At the DFT (r2SCAN) level, AgInSeTe (R3m) shows a calculated band gap of 0.00 eV.
According to hybrid DFT (HSE06), AlB2-type NbB₂ (P6/mmm) has a volume of 9.1 Å³ per atom.
Experiment gives W2B (tetragonal C16 CuAl2-type, I4/mcm) a formation enthalpy of -65.3 kJ/mol (298 K). At the OFR2 level, W2B (Pbcn) (remark: doubtful: it includes the strain energy of another functional's geometry) shows a formation energy of -0.09 eV per atom.
According to DFT (PBEsol), orthorhombic Sc₃BiS₂ (Immm) has a volume of 20.1 Å³ per atom.
At the PET-MAD-S 1.6 (machine-learned potential) level, orthorhombic ordered Hf₀.₅Ti₀.₅Ge₂ (Amm2) shows a bulk modulus of 106 GPa.
According to rSCAN, tetragonal HfBi₂ (P4/nmm) has a density of states within about 0.4 eV of the Fermi level of 0.366 states/eV per atom.
Measurements on CuScO2 (R-3m) find an optical gap of 3.88 eV (3-layer polytype, powder, UV-vis absorption spectra). According to DSH, delafossite CuScO₂ (R3̄m) has a calculated band gap of 4.42 eV.
At the WC level, orthorhombic Sr₄RhAu (Pmmn) (superlattice period 2 + 2) shows a formation energy of -0.33 eV per atom.
According to DFT (r2SCAN), HfZrCSi (Pm) has a density of states within about 0.4 eV of the Fermi level of 0.310 states/eV per atom.
At the EAM (force field) level, tetragonal ordered Ta₂Mo₀.₅W₀.₅Fe (P4/mmm) (superlattice period 1 + 1) shows an elastic constant C44 of 88.78 GPa, a Poisson's ratio (Hill average) of 0.326, a longitudinal speed of sound in a polycrystal of 4.331 km/s, a transverse speed of sound in a polycrystal of 2.200 km/s and an elastic Debye temperature of 295.1 K.
At the mBEEF level, KGdSe2 (R-3m) shows a largest spin moment on one atom of 6.846 μB.
At the DFT (r2SCAN) level, trigonal V₂Cr₂GaSnC₂ (P3̄m1) (superlattice period 2 + 2) shows a density of states within about 0.4 eV of the Fermi level of 0.665 states/eV per atom, a spin polarisation near the Fermi level of 25.45 % and a largest spin moment on one atom of 2.667 μB.